ZrTi4N4 [I4/m]; r2SCAN meta-GGA; volume per atom 11 Å3/atom
NbTaSi2C4 [P3m1]; PET-OMAD-S (machine-learned potential); volume per atom 12 Å3/atom
BeMg2S3 [Cc]; HSEsol+SOC; volume per atom 19 Å3/atom
AlTlCu2SeS3 [P1]; r2SCAN meta-GGA; volume per atom 21 Å3/atom
Pt8Ga [I4/mmm]; HSE06 hybrid DFT; volume per atom 15 Å3/atom
CdNi4Yb [F-43m]; SevenNet-0 (machine-learned potential); volume per atom 14 Å3/atom
TiZrSnS6 [Cm], -1.6% biaxial strain in the (001) plane; MACE-MPA-0+D3(BJ) (machine-learned potential); volume per atom 21 Å3/atom
ordered Mg0.5Zn0.5O [Pmc2_1]; DFT (PBEsol); volume per atom 12 Å3/atom
ZnAu2SiTe4 [I-4]; PET-OMat-S (machine-learned potential); volume per atom 30 Å3/atom
boron phosphide [Fmm2]; DFT-LDA; volume per atom 16 Å3/atom; vs expt.: BP (F-43m): volume 11.77 Å³/atom (diffraction)
SnGeSi6 [Pmm2], at 1 GPa; MS2; volume per atom 22 Å3/atom
CuGeAsSe [R3m]; TM; volume per atom 21 Å3/atom